First-principles data

GGA-PBEsol predicts that MnCoB2 (space group Pmn21) (-0.5% uniaxial strain along [100]) has a net spin moment of 0.47 μB/atom. Experimentally, unstrained Co0.5Mn0.5B (alloy, Pnma) has a saturation moment per atom of 0.4245 μB (VSM).
MACE-MPA-0 (machine-learned potential) gives YPb2NbO6 (space group Amm2, #38) a heat of formation of -2.39 eV per atom.
PET-OMat-S+D3(BJ) (machine-learned potential) predicts that Li2AsPS6 (space group Cm, #8) (+1% biaxial strain in the (100) plane) has a cell volume per atom of 20.1 Å3/atom.
MACE-MPA-0 (machine-learned potential) gives ordered Sn0.5Si0.5C (space group P3m1, #156) (-2.4% biaxial strain in the (0001) plane) a cell volume per atom of 13.0 Å3/atom.
GGA-PBEsol predicts that TaNb3C4 (space group C2/m) (on the lattice of TaNb3N4) has an average nearest-neighbor distance of 2.183 Å and a mean distance d_avg of the 6 nearest atoms from the C site of 2.192 Å.
r²SCAN predicts that MgCl2 (space group P42/mnm, #136) has a density of 2.429 g/cm3, an average nearest-neighbor distance of 2.482 Å, a unit cell dimension a of 5.929 Å, a unit cell dimension c of 3.703 Å and a mean distance d_avg of the 6 nearest atoms from the Mg site of 2.501 Å. In experiments on MgCl2 (rhombohedral, R-3m), the density is 2.32 g/cm³.
PBE+D3(BJ) predicts that ordered In0.5Ga1.5O3 (space group Cm, #8) has a CBM effective mass of 0.22 m_e.
GGA-PBEsol gives ordered In0.4Ga0.6As (space group I-4m2, #119) (+2.25% uniaxial strain along [110]) (remark: without LO-TO splitting) a highest optical phonon frequency at Γ of 257 1/cm. Experimentally, unstrained In0.4Ga0.6As (alloy, F-43m) has a highest zone-centre phonon of 260 cm⁻¹ (far-infrared reflectivity).
GGA-PBE predicts that TiWSi4 (space group Amm2, #38) has a density of 6.719 g/cm3, an average nearest-neighbor distance of 2.570 Å, a unit cell dimension a of 3.895 Å, a lattice parameter b of 3.382 Å, a unit cell dimension c of 12.91 Å and a mean distance d_avg of the 10 nearest atoms from the W site of 2.638 Å.
r²SCAN gives HfZr2TiO8 (space group Amm2, #38) a cell volume per atom of 10.9 Å3/atom.
EAM (force field) gives Fe2CoPtNi4 (space group Pmmm, #47) (+1.5% shear strain between [100] and [010]) a strain energy Es of 0.813 meV/atom and a shear stress component of 1.528 GPa.
PET-OMat-S (machine-learned potential) gives Ti6SeS5 (space group P-6m2, #187) (+1.5% biaxial strain in the (0001) plane) a strain energy Es of 3.488 meV/atom and a mean in-plane stress (negative in compression) of 2.381 GPa.
GGA-PBEsol predicts that B2 RuAl (+1% biaxial strain in the (111) plane) has a cell volume per atom of 13.4 Å3/atom. Experimentally, unstrained RuAl (Pm-3m) has a volume of 13.39 Å³/atom (diffraction).
HSEsol gives 2H-CuGaO2 (space group P63/mmc, #194) (+3% biaxial strain in the (0001) plane) a calculated direct gap Eg,dir of 3.246 eV. In experiments on unstrained CuGaO2 (Pna21), the band gap is 1.47 eV (powder, diffuse reflectance absorption edge).
GGA-PBE predicts that L11 NiCu (at 3 GPa) (remark: without LO-TO splitting) has a highest optical phonon frequency at Γ of 276 1/cm.
PET-MAD-S 1.6 (machine-learned potential) predicts that CdZnSe2 (space group Pmc21) has a shear modulus (VRH average) of 21.02 GPa, a Young's modulus (Voigt–Reuss–Hill average) of 55.81 GPa, a ν (Hill average) of 0.327, a vL (polycrystal) of 3.883 km s⁻¹, an aggregate shear-wave velocity VS of 1.967 km s⁻¹ and a θD from elastic constants of 222.6 K.
MACE-MPA-0+D3(BJ) (machine-learned potential) gives wurtzite InAs (space group P63mc) a bulk elastic modulus of 58 GPa. Experiment gives InAs (F-43m) a bulk modulus of 58.4 GPa.
GGA-PBEsol predicts that full-Heusler MnPd2Sb has an average DOS within approximately ±0.2 eV of the Fermi level of 0.436 states/eV per atom, a mean Fermi speed of 5.336 10⁵ m/s, a spin polarization near the Fermi level of -15.53 %, an elastic tensor component C11 of 138.0 GPa, an elastic tensor component C12 of 147.2 GPa and an elastic tensor component C44 of 60.54 GPa.
GGA-PBEsol predicts that Hf5Zr2C7 (space group I4/mmm, #139) (-3% biaxial strain in the (001) plane, other dimensions held) has an average nearest-neighbor distance of 2.243 Å, a shortest bond length from C to its first coordination sphere of 2.243 Å and a longest C bond length in the first coordination shell of 2.325 Å.
LDA predicts that TlSe (space group Pm-3m, #221) has a cell volume per atom of 23.5 Å3/atom. When TlSe (I4/mcm) is measured, the volume is 28.02 Å³/atom (diffraction).
PET-OMAD-S (machine-learned potential) gives Ag3Zn3Sn2 (space group Pmm2, #25) (remark: doubtful: it relaxed to a cell whose proportions differ from the given one's by over 8%) a cell volume per atom of 18.0 Å3/atom.
GGA-PBE gives K6O2BrI (space group P4/mmm, #123) a calculated electronic band gap of 0.94 eV.
GGA-PBE predicts that Ba3HfZr2O9 (space group Cmmm) (-0.5% biaxial strain in the (001) plane) has a longest O bond length in the first coordination shell of 2.118 Å and a relative change in the (001) interplanar spacing of 0.274 %.
GGA-PBEsol gives Mn2IrPd (space group C2/m, #12) an average DOS within approximately ±0.4 eV of the Fermi level of 0.995 states/eV per atom and a maximum site-projected spin moment of 3.006 μ_B.